Computed values

hexagonal P4O10 [R3c]; DFT-LDA; a-axis length: 9.932 Å; unit-cell edge length c: 13.221 Å [experiment: a = 10.229, c = 13.526 Å (diffraction)]
perovskite KTaO3; PBE0 (remark: of the electrons alone, at long wavelengths); n: 2.12; birefringence: 0.000 [experiment: refractive index = 2.24 (cubic perovskite, at 633 nm, 298 K)]
δ-NaAsSe2; BEEF-vdW; calculated band gap Eg: 1.23 eV [experiment: NaAsSe2 (Pc): band gap = 1.75 eV (powder, optical absorption edge)]
Pd2HfIn [Fm-3m]; B3LYP; cell volume per atom: 18.3 Å3/atom